{"compound": "LiCdIn2", "space_group": "F-43m", "method": "PET-MAD-S 1.6 (machine-learned potential)", "volume [Å³/atom]": 22.3}
{"compound": "GeBi2Se2Te2", "space_group": "I-4m2", "method": "DFT-PBE", "volume [Å³/atom]": 30.7}
{"compound": "C1 Si1 Ti2", "space_group": "R3̄m", "method": "SevenNet-l3i5 (machine-learned potential)", "volume [Å³/atom]": 13.0}
{"compound": "C2 Ge2 Si3 Ta1", "space_group": "P3m1", "method": "GFN1-xTB (tight binding)", "volume [Å³/atom]": 15.3}
{"compound": "Co2 Fe5 Ni1 Pt2", "space_group": "P4/mmm", "system": "uniaxial strain ε = +1% along [110]", "method": "SevenNet-l3i5 (machine-learned potential)", "remark": "doubtful: it relaxed to a cell whose proportions differ from the given one's by over 8%", "volume [Å³/atom]": 12.4}
{"compound": "InGaP2", "space_group": "P3m1", "system": "-1.2% biaxial strain in the (0001) plane", "method": "PET-MAD-S 1.6 (machine-learned potential)", "volume [Å³/atom]": 22.5}
{"compound": "Sr2HfZrO6", "space_group": "Amm2", "method": "WC", "volume [Å³/atom]": 14.0}
{"compound": "cubic GeTe", "space_group": "Fm3̄m", "method": "DFT (r2SCAN)", "volume [Å³/atom]": 26.6, "experimental value": "volume 27.27 Å³/atom (diffraction)"}
{"compound": "Br2 Cs1 F1 Pb1", "space_group": "P4/mmm", "system": "uniaxial strain ε = -1.5% along [110]", "method": "DFT (LDA)", "volume [Å³/atom]": 32.2}
{"compound": "Ga1 In1 Se3", "space_group": "R32", "method": "MACE-MPA-0 (machine-learned potential)", "volume [Å³/atom]": 24.3}
{"compound": "Ge2 Si2 W1 Zr1", "space_group": "C2", "method": "DFT-PBEsol", "volume [Å³/atom]": 15.5}
{"compound": "Si2 W1", "space_group": "P6/mmm", "method": "PET-OMAD-S (machine-learned potential)", "volume [Å³/atom]": 13.7, "experimental value": "Si2 W1 (I4/mmm): volume 13.48 Å³/atom (diffraction)"}
{"compound": "Mo2 Ni1 Ru2 Si4", "space_group": "P3m1", "method": "DFT-PBE", "volume [Å³/atom]": 15.5}
{"compound": "K1 O6 Sc1 Sn2", "space_group": "Amm2", "system": "under 10 GPa pressure", "method": "DFT (r2SCAN)", "volume [Å³/atom]": 12.5}
{"compound": "C5 Ge1 Sn6", "space_group": "R3", "method": "PET-MAD-S 1.6 (machine-learned potential)", "volume [Å³/atom]": 17.8}
{"compound": "ordered Si₀.₅Sn₀.₅", "space_group": "Pmma", "method": "GFN1-xTB (tight binding)", "volume [Å³/atom]": 26.9}
{"compound": "Br1 Cl1 Li1 Na1", "space_group": "R3m", "method": "PET-OMat-S (machine-learned potential)", "volume [Å³/atom]": 22.0}
{"compound": "CaCd2P2", "space_group": "P-3m1", "system": "-2% biaxial strain in the (0001) plane", "method": "DFT-PBEsol", "volume [Å³/atom]": 21.1, "experimental value": "unstrained CaCd2P2 (P-3m1): volume 22.28 Å³/atom (diffraction)"}
{"compound": "ordered Ge₀.₂₅Sn₀.₇₅O₂", "space_group": "C2/m", "method": "DFT (r2SCAN)", "volume [Å³/atom]": 11.4}
{"compound": "cubic InP", "space_group": "F4̄3m", "system": "uniaxial strain ε = -2% along [111]", "method": "PET-MAD-S 1.6+D3(BJ) (machine-learned potential)", "volume [Å³/atom]": 25.1, "experimental value": "unstrained InP (F-43m): volume 25.03 Å³/atom (diffraction)"}
{"compound": "C1 Hf1 Mo1 N1", "space_group": "P6̄", "system": "under 8 GPa pressure", "method": "PW91", "volume [Å³/atom]": 11.7}
{"compound": "InGaS3", "space_group": "R3c", "method": "revPBE", "volume [Å³/atom]": 21.6}
{"compound": "Pt4SiGe3", "space_group": "Pm", "system": "+1% biaxial strain in the (001) plane", "method": "optB88-vdW", "volume [Å³/atom]": 17.1}
{"compound": "γ-TiCu", "space_group": "P4/nmm", "system": "under 3 GPa pressure", "method": "DFT-PBEsol", "volume [Å³/atom]": 13.6, "experimental value": "TiCu (P4/nmm) at ambient pressure: volume 14.22 Å³/atom (diffraction)"}
{"compound": "beta-Si₃N₄", "system": "initial symmetry P63/m", "method": "PET-OMat-S (machine-learned potential)", "volume [Å³/atom]": 10.6, "experimental value": "volume 10.39 Å³/atom (200 K, diffraction)"}
{"compound": "K2TaBiO6", "space_group": "Fm-3m", "method": "r²SCAN+D3(BJ)-ATM", "volume [Å³/atom]": 13.4}
{"compound": "ZrTiO2S2", "space_group": "Cmmm", "method": "DFT-PBEsol", "volume [Å³/atom]": 15.3}
{"compound": "ordered In₀.₅Ga₀.₅Sb", "space_group": "P3m1", "method": "SevenNet-l3i5 (machine-learned potential)", "volume [Å³/atom]": 33.2}
{"compound": "TiMn₂ Laves phase", "system": "(0001)-plane biaxial strain: +2.4%", "method": "MACE-MPA-0 (machine-learned potential)", "volume [Å³/atom]": 13.0, "experimental value": "unstrained TiMn2 (P63/mmc): volume 13.27 Å³/atom (diffraction)"}
{"compound": "Zr4Ti3N7", "space_group": "C2/m", "system": "+1% biaxial strain in the (001) plane", "method": "MACE-MPA-0 (machine-learned potential)", "volume [Å³/atom]": 11.3}
{"compound": "ordered CdSe₀.₅Te₀.₅", "space_group": "R3m", "system": "(0001)-plane biaxial strain: +2%", "method": "SevenNet-l3i5 (machine-learned potential)", "volume [Å³/atom]": 33.9}
{"compound": "IrMoO5", "space_group": "Amm2", "system": "+1.6% biaxial strain in the (001) plane", "method": "DFT-PBEsol", "volume [Å³/atom]": 13.3}